Simulation summary

| Compound | Symmetry | System | Theory | Remark | Result | experiment |
|---|---|---|---|---|---|---|
| Ag2ZnSiS4 | Pc | +1.5% biaxial strain in the (010) plane | DFT-PBEsol | - | static εr 9.5 | - |
| BaMgAu2Zn2 | P-3m1, No. 164 | - | hybrid DFT (HSE06) | - | theoretical band-gap energy 0.00 eV | - |
| Zn2Hg4Se5Te | P3m1 | +2% biaxial strain in the (10-10) plane | hybrid DFT (HSE06) | - | theoretical band-gap energy 0.00 eV | - |
| CuGa2Te4 | P-42m, No. 111 | - | DFT (r2SCAN) | - | formation energy from the elements -0.30 eV atom⁻¹ | - |
| LuSb2O4Cl | P4/mmm, No. 123 | +1.6% (100) biaxial strain | MS0 | - | strain energy 2.020 meV per atom; direction-averaged in-plane stress σip (positive for tension) 1.654 GPa | - |
| B5N2SbPAs | Cm, No. 8 | - | GFN1-xTB (tight binding) | - | theoretical band-gap energy 0.61 eV | - |
| Ti4RuCu3 | P4mm | - | DFT-PBEsol | - | elastic tensor component C33 184.4 GPa; elastic tensor component C44 92.91 GPa; Poisson's ratio (Voigt–Reuss–Hill average) 0.338; polycrystalline longitudinal elastic wave velocity vl 5.660 km/s; transverse sound velocity vt of the polycrystalline aggregate 2.800 km/s; Debye temperature ΘD from the average sound velocity 388.1 K | - |
| r-BN | - | -0.75% (0001) biaxial strain | r2SCAN+rVV10 | - | atomic volume 8.6 Å³/atom | unstrained BN (F-43m): volume 5.91 Å³/atom (diffraction) |
| Sr2MgPbTe4 | P2/m, No. 10 | - | PET-OMAD-S (machine-learned potential) | - | atomic volume 33.0 Å³/atom | - |
| LaIr2B2 | Fddd, No. 70 | - | DFT (r2SCAN) | - | theoretical band-gap energy 0.00 eV | - |
| KInMo2O8 | P-3m1, No. 164 | - | DFT (r2SCAN) | doubtful | hole effective mass mh* harmonically averaged over directions 2.865 m_e | - |
| Ti3MoN2 | Imm2 | - | DFT-PBEsol | - | compression modulus 203 GPa | - |
| SrCa3Au4Sb4 | Fmm2 | - | hybrid DFT (HSE06) | - | formation energy from the elements -0.85 eV atom⁻¹ | - |
| Mo3Cr | Immm, No. 71 | - | hybrid DFT (HSE06) | - | theoretical band-gap energy 0.00 eV | - |
| LiInRuH6 | P312 | - | DFT (LDA) | - | elastic tensor component C44 2.17 GPa | - |
| Fe3CoSn8 | P422 | - | PET-OMat-S (machine-learned potential) | not the ground state | compression modulus 75 GPa | - |
| Cu2HgCl2Br2 | C2 | - | DFT-PBEsol | - | Debye temperature ΘD from the average sound velocity 127.7 K | - |
| YCdCu | I4mm, No. 107 | - | DFT-PBEsol | - | wavenumber of the lowest-lying optical phonon at the Brillouin zone centre (negative if imaginary) 118.7 1/cm; ρph(300 K) in the ab plane 34.65 μΩ cm; 300 K lattice-scattering resistivity along c 48.96 μΩ cm; λ 0.795; average distance an electron travels between collisions at 300 K 3.942 nm | - |
| BaCaSbF | P4/nmm | on the lattice of BaCaAsF | DFT (r2SCAN) | - | wavenumber of the lowest-lying optical phonon at the Brillouin zone centre (negative if imaginary) 65.90 1/cm | - |
| Hg3ZnS4 | R3m | - | PBEsol+D3(BJ) | - | wavenumber of the lowest-lying optical phonon at the Brillouin zone centre (negative if imaginary) 19.08 1/cm | - |
| K2Cd2OSe2 | C2/m | +3% biaxial strain in the (010) plane | sX-LDA | - | theoretical minimum direct band gap 1.839 eV; strain energy 7.501 meV per atom; direction-averaged in-plane stress σip (positive for tension) 1.683 GPa | - |
| BaHfRuAs2 | I-4m2, No. 119 | - | SevenNet-0 (machine-learned potential) | - | compression modulus 56 GPa | - |
| ZnSc2SnN4 | I-4, No. 82 | fixed ZnAl2SnN4 cell | hybrid DFT (HSE06) | - | theoretical band-gap energy 3.81 eV | - |
| Al5N2P3 | R3m, No. 160 | -1.6% uniaxial strain parallel to [11-20] | DFT-PBEsol | without LO-TO splitting | highest-frequency Γ mode without LO–TO splitting 695 1/cm | - |
| NbPt2Cu | Pmmm, No. 47 | - | HISS+SOC | - | electronic DOS in a window of about ±0.2 eV centered on the Fermi energy 0.359 states/eV per atom; average electron speed at the Fermi level 7.680 10⁵ m/s | - |
| Ag5Al | P4/mmm, No. 123 | +1.5% uniaxial strain parallel to [100] | PET-OMAD-S (machine-learned potential) | - | strain energy 0.821 meV per atom; uniaxial tensile stress (negative in compression) 0.969 GPa | - |
| BaCaF2 | R-3m, No. 166 | uniaxially strained by +1.6% along [11-20], zero transverse strain | DFT (r2SCAN) | - | wavenumber of the lowest-lying optical phonon at the Brillouin zone centre (negative if imaginary) 107.4 1/cm | - |
| CdZn2Te3 | P3m1 | - | hybrid DFT (HSE06) | - | theoretical band-gap energy 1.75 eV | - |
| La2PdGa | Amm2, No. 38 | - | hybrid DFT (HSE06) | - | electronic DOS in a window of about ±0.2 eV centered on the Fermi energy 0.812 states/eV per atom; average electron speed at the Fermi level 3.129 10⁵ m/s | - |
| SrTa2O6 | P4/mmm, No. 123 | - | hybrid DFT (HSE06) | - | theoretical minimum direct band gap 4.159 eV | SrTa2O6 (orthorhombic, Pnma): band gap 4.4 eV |
| Ga5AlPBi5 | P3m1, No. 156 | - | PET-OMat-S (machine-learned potential) | - | atomic volume 31.5 Å³/atom | - |
| InGaB2N4 | Amm2, No. 38 | - | PET-MAD-S 1.6 (machine-learned potential) | - | formation energy from the elements -0.33 eV atom⁻¹ | - |